Computed values

crystal	space group	measured	method	remark	result
In$_2$PAs	P3m1	-	DFT-PBEsol	-	Hill shear modulus 28.22 GPa; Hill Young's modulus E$_H$ 73.09 GPa; second-order elastic constant C$_{11}$ 101.5 GPa; second-order elastic constant C$_{12}$ 44.68 GPa; second-order elastic constant C$_{13}$ 31.82 GPa; second-order elastic constant C$_{33}$ 115.3 GPa
Co$_5$Pd	R32	-	EAM (force field)	-	Hill shear modulus 56.78 GPa; Hill Young's modulus E$_H$ 154.5 GPa; second-order elastic constant C$_{11}$ 253.5 GPa; second-order elastic constant C$_{12}$ 163.3 GPa; second-order elastic constant C$_{13}$ 128.0 GPa; second-order elastic constant C$_{33}$ 316.2 GPa
Se	P3$_1$21	Se (amorphous): shear modulus 3.76 GPa (ultrasonic sound velocity), Young's modulus 10 GPa	RPBE+D3	doubtful: it relaxed to a cell whose proportions differ from the given one's by over 8%	Hill shear modulus 9.51 GPa; Hill Young's modulus E$_H$ 23.45 GPa; second-order elastic constant C$_{11}$ 15.59 GPa; second-order elastic constant C$_{12}$ 4.20 GPa; second-order elastic constant C$_{13}$ 15.27 GPa
face-centered cubic Co	-	Young's modulus 199.7 GPa (β (fcc), 298 K), C11 225 GPa (298 K), C12 160 GPa (298 K), C44 92 GPa (298 K); Co (P63/mmc): shear modulus 76.5 GPa	MACE-MPA-0 (machine-learned potential)	-	Hill shear modulus 105.5 GPa; Hill Young's modulus E$_H$ 270.4 GPa; second-order elastic constant C$_{11}$ 292.7 GPa; second-order elastic constant C$_{12}$ 162.9 GPa; second-order elastic constant C$_{44}$ 146.1 GPa
GaAl$_2$BN$_4$	Fmm2	-	PET-MAD-S 1.6 (machine-learned potential)	-	Hill shear modulus 125.2 GPa; Hill Young's modulus E$_H$ 316.1 GPa; highest zone-center phonon frequency of the computed cell 909.3 cm-1; ΔE relative to the Pm configuration 0.517 meV per atom; polycrystalline Poisson's ratio ν (Hill average) 0.262; Vickers hardness H$_V$ from an empirical formula 18.91 GPa
W$_3$Ag	P2/m	-	PET-OMAD-S (machine-learned potential)	-	Hill shear modulus 72.15 GPa; Hill Young's modulus E$_H$ 197.9 GPa
ST12 Ge	-	Ge (Fd-3m): shear modulus 52 GPa (300 K, sqrt(C44(C11-C12)/2) from single-crystal constants), Young's modulus 132 GPa	GFN1-xTB (tight binding)	-	Hill shear modulus 37.95 GPa; Hill Young's modulus E$_H$ 93.66 GPa; second-order elastic constant C$_{11}$ 134.0 GPa; second-order elastic constant C$_{12}$ 35.02 GPa; second-order elastic constant C$_{13}$ 32.44 GPa
HgMg2SeTe2	Imm2	-	PET-MAD-S 1.6+D3(BJ) (machine-learned potential)	-	Hill shear modulus 12.92 GPa; Hill Young's modulus E$_H$ 35.06 GPa; polycrystalline Poisson's ratio ν (Hill average) 0.357; polycrystalline longitudinal sound velocity 3.363 km/s; polycrystalline shear wave velocity 1.586 km/s; θ$_D$^el 168.4 K
Cr$_5$NiTe$_6$	P$\bar{3}$m1	-	PET-OMat-S (machine-learned potential)	-	Hill shear modulus 24.16 GPa; Hill Young's modulus E$_H$ 62.29 GPa; second-order elastic constant C$_{11}$ 86.66 GPa; second-order elastic constant C$_{12}$ 40.40 GPa; second-order elastic constant C$_{13}$ 33.71 GPa; second-order elastic constant C$_{33}$ 62.49 GPa
TiTaCu$_2$	Fm$\bar{3}$m	-	EAM (force field)	-	Hill shear modulus 35.61 GPa; Hill Young's modulus E$_H$ 98.49 GPa; second-order elastic constant C$_{11}$ 148.1 GPa; second-order elastic constant C$_{12}$ 136.4 GPa; second-order elastic constant C$_{44}$ 92.63 GPa; polycrystalline Poisson's ratio ν (Hill average) 0.383
W$_6$PdZn	P4/mmm	-	PET-OMAD-S (machine-learned potential)	-	Hill shear modulus 81.09 GPa; Hill Young's modulus E$_H$ 222.2 GPa; second-order elastic constant C$_{11}$ 329.0 GPa; second-order elastic constant C$_{12}$ 253.3 GPa; second-order elastic constant C$_{13}$ 273.2 GPa; second-order elastic constant C$_{33}$ 312.8 GPa
anatase TiO$_2$	I4$_1$/amd	TiO2 (P42/mnm): longitudinal speed of sound 9.26 km/s (Voigt-Reuss-Hill average of measured elastic constants); TiO2 (phase not stated): Young's modulus 289.4 GPa (single crystal); TiO2 (rutile, P42/mnm): shear modulus 112.44 GPa (single crystal, 298 K, Hill average from single-crystal constants, ultrasonic pulse), Poisson's ratio 0.27	GFN1-xTB (tight binding)	-	Hill shear modulus 41.51 GPa; Hill Young's modulus E$_H$ 112.2 GPa; total energy with respect to the C2/c structure -7.07 meV per atom; polycrystalline Poisson's ratio ν (Hill average) 0.352; polycrystalline longitudinal sound velocity 6.462 km/s